Within DFT (PBEsol), a (11-20) slab of AlGa2N3 (P3m1) (7.9 Å thin film) is found to have an average nearest-neighbor distance of 1.873 Å, a separation of the film's two opposite outermost atomic planes of 6.463 Å and a minimum distance between any two atoms of 1.796 Å.

Within rev-vdW-DF2, a sheet of GeSb2Se4 (R3m) (1L) (remark: doubtful) is found to have a conduction band minimum below the vacuum level of 4.97 eV.

Sn4SiGe3O16 (Pmm2) was studied in DFT-LDA, where its directional harmonic mean hole mass ⟨1/m_h*⟩⁻¹ equals 1.441 m_e.

The (110) surface of MnFePdSi (F-43m) (4.1 Å film) was studied in PW91, where its DOS within ~0.2 eV of E_F equals 0.822 states/eV per atom, its spin polarisation near the Fermi level equals -7.27 % and its max. atomic spin moment m_s equals 3.524 μB.

MoWS2Te2 (P-6m2) (under -0.75% of biaxial strain in the (0001) plane (on the ordered crystal's own axes)) was studied in HSE06 hybrid DFT, where its calculated energy gap between occupied and unoccupied states equals 0.142 eV.

SnNi2LaSi (I4mm) was studied in r2SCAN+rVV10, where its DOS within ~0.4 eV of E_F equals 0.698 states/eV per atom.

PdTa2S6 (C2/m) was studied in PBE+D3(BJ) (remark: doubtful: the k-mesh, or the interpolation on it, may be too coarse), where its DOS within ~0.2 eV of E_F equals 0.137 states/eV per atom.

VScSi4 (F222) was studied in DFT (PBEsol), where its Debye temperature from elastic constants equals 686.1 K.

Within DFT (PBE), Ga3In2As2N3 (C2) (remark: doubtful: it includes the strain energy of another functional's geometry) is found to have a heat of formation of -0.07 eV/atom.

A Pb substitutional on Ga (site 2 of 3) in Al5Ga3N8 (P3m1) (x_Pb = 16.7%) was studied in WC (remark: doubtful), where its total magnetic moment per cell equals 0.250 μB and its max. atomic spin moment m_s equals 0.043 μB.

Within DFT-LDA, the (100) surface of Ga3SbS4 (I4/mmm) (11.0 Å film) (remark: doubtful) is found to have a DOS within ~0.2 eV of E_F of 0.372 states/eV per atom.

Within r2SCAN meta-GGA, a (0001) slab of δ-Ni2Al3 (14.7 Å thin film) is found to have a calculated E_gap of 0.00 eV.

An In substitutional on Sn (next to 3 Ge and 1 Si) in Sn2SiGe3 (P3m1) (sublattice concentration 1/8) was studied in rev-vdW-DF2, where its DOS within ~0.4 eV of E_F equals 0.150 states/eV per atom.

Within r2SCAN meta-GGA, the (100) surface of LaNi2P2 (I4/mmm) (5.9 Å film) is found to have a DOS within ~0.2 eV of E_F of 0.799 states/eV per atom.

GaScMgC2 (P-4m2) was studied in DFT (PBEsol), where its V/N equals 14.4 Å³ per atom.

Within r2SCAN meta-GGA, a (100) slab of Ga2Sc3N5 (C2/m) (13.5 Å thin film) (remark: doubtful: it includes the strain energy of another functional's geometry) is found to have a surface energy per unit area of 2.84 J m-2.

Si substituting for Al (next to 1 Cu and 3 Ru) in RuCuAl4 (R-3m) (1 in 16) was studied in DFT-LDA (remark: doubtful: the average over energy may be far from the value at the Fermi level itself, and can even change the other way), where its DOS within ~0.4 eV of E_F equals 0.376 states/eV per atom.

A (100) film of TiSi (thickness of about 11 Å, with substitution of the outermost Ti by Ta) was studied in DFT (PBE) (remark: doubtful), where its DOS within ~0.2 eV of E_F equals 0.645 states/eV per atom.

Within DFT (PBE), H2InCrO4 (Pm) is found to have a cell parameter a of 4.499 Å, a b of 3.164 Å and a unit cell dimension c of 5.150 Å.

Within AM05, a N substitutional on O in ZnO (sublattice concentration 1/18) is found to have a calculated largest spacing between adjacent energy levels near the Fermi level of 0.580 eV and a calculated energy gap between occupied and unoccupied states of 0.000 eV. When undoped ZnO (P63mc) is measured, the band gap is 3.2 eV (bulk).

Within SCAN, Ga3AlAs4 (Cm) (remark: doubtful: it includes the strain energy of another functional's geometry) is found to have a ΔE_mix vs. P63mc GaAs and P63mc AlAs of 2.609 meV per atom.

A (10-10) slab of ZnMgO2 (R-3m) (4.3 Å thin film) was studied in PBEsol+D3, where its ionisation energy equals 3.86 eV.

Within DFT-LDA, tetra-auricupride (CuAu) is found to have a DOS within ~0.2 eV of E_F of 0.306 states/eV per atom and a mean carrier speed at the Fermi energy of 10.66 10⁵ m/s.

A neutral Si vacancy (site 3 of 3) in Si3Ge3N8 (Pm) (calculated in a cell of 28 atoms) was studied in PBE+D3(BJ), where its total magnetic moment per cell equals 3.999 μB and its max. atomic spin moment m_s equals 0.320 μB.

cubic TiSrO3 (Pm-3m) was studied in SevenNet-0 (machine-learned potential), where its arithmetic mean of the Voigt and Reuss shear moduli equals 98.94 GPa, its Hill Young's modulus E_H equals 247.8 GPa, its elastic tensor component C11 equals 302.2 GPa, its elastic tensor component C12 equals 99.18 GPa, its elastic tensor component C44 equals 97.28 GPa and its ν (Hill average) equals 0.252. Experimentally, TiSrO3 (Pm-3m) has a shear modulus of 116.8 GPa, a Young's modulus of 285 GPa, a C11 of 316 GPa (cubic perovskite), a C12 of 105 GPa (cubic), a C44 of 120.8 GPa (cubic perovskite, single crystal, 295 K, resonant ultrasound spectroscopy) and a Poisson's ratio of 0.232 (bulk).

Sn3CdO4 (Amm2) was studied in DFT-LDA, where its V/N equals 16.6 Å³ per atom.

A La substitutional on Ba in rock-salt BaS (x_La = 25%) was studied in HSE06 hybrid DFT, where its calculated largest spacing between adjacent energy levels near the Fermi level equals 2.141 eV and its calculated energy gap between occupied and unoccupied states equals 0.000 eV. In the lab, undoped BaS (Fm-3m) shows a band gap of 4.0 eV.

Within DFT (PBE), a (100) slab of W3Ge2Si4 (Fmm2) (9.2 Å thin film) is found to have a DOS within ~0.2 eV of E_F of 0.572 states/eV per atom.

A neutral As vacancy in BaTi2As2O (P4/mmm) (24-atom cell) was studied in DFT (PBE), where its DOS within ~0.4 eV of E_F equals 0.677 states/eV per atom.

Within MACE-MPA-0 (machine-learned potential), a (010) slab of Ni2GeSi (Pmc21) (5.7 Å thin film) is found to have a surface energy per unit area of 1.85 J m-2.

Within DFT-LDA, a (100) slab of AlGa4Sb5 (Imm2) (4.3 Å thin film) is found to have a conduction band minimum below the vacuum level of 3.97 eV.

Within HSE06@PBE, HgCd2Mg2Te2Se3 (P1) is found to have a calculated E_gap of 1.66 eV.